Computed values

orthorhombic ScCuHfSe4 (space group Imma)
functional: DFT (r2SCAN)
volume: 23.1 Å³/atom

hexagonal Ti4InN2S (space group P-6m2), +2.4% biaxial strain in (11-20), no Poisson relaxation
functional: DFT (PBEsol)
density of states within about 0.2 eV of the Fermi level: 0.546 states/eV per atom
energy relative to the unstrained cell: 17.90 meV/atom
mean in-plane stress, positive in tension: 8.644 GPa

tetragonal cobalt distannide (space group I4/mcm)
functional: DFT (r2SCAN)
lattice constant a: 6.314 Å
lattice constant c: 5.432 Å
density: 9.089 g/cm³
mean distance to the nearest neighbour: 2.716 Å
shortest distance from Co to its first shell of neighbours: 2.716 Å
longest distance from Co to its first shell of neighbours: 2.716 Å
expt.: a = 6.361, c = 5.45 Å (tetragonal)

rock-salt magnesium sulfide (space group Fm-3m)
functional: DFT (PBEsol)
remark: without LO-TO splitting
highest zone-center phonon: 245 cm-1
expt.: highest zone-centre phonon = 240 cm⁻¹ (infrared spectroscopy)